PET-OMAD-S (machine-learned potential) gives In5BP6 (C2/m, No. 12) a volume of 19.2 Å³ per atom.

vdW-DF-cx gives alpha-lead monoxide (+6.75% shear strain between [100] and [001]) a calculated band gap Eg of 1.23 eV. Experiment gives unstrained PbO (tetragonal alpha-PbO, P4/nmm) a band gap of 1.9 eV (optical measurement).

HSE06+D3 predicts that C6H6IP (P2_1/m, No. 11) has a volume of 14.1 Å³ per atom.

DFT-PBEsol predicts that Ga4N3P (Cm) has a volume of 13.3 Å³ per atom.

PET-MAD-S 1.6+D3(BJ) (machine-learned potential) gives Sr2MgH6 (P-3m1) (+1% uniaxial strain along [11-20]) a volume of 11.9 Å³ per atom.

hybrid DFT (HSE06) gives RhLa2CaO6 (R-3, No. 148) (-1.5% biaxial strain in the (0001) plane) a net magnetization of 0.10 μ_B/atom.

DFT-PBEsol predicts that TlNiS (C2/m, No. 12) has a volume of 19.7 Å³ per atom.

PBEsol+SOC gives FeTi3Te6 (R-3, No. 148) a mean density of states in a window of roughly ±0.2 eV centred on EF of 0.737 states/eV per atom.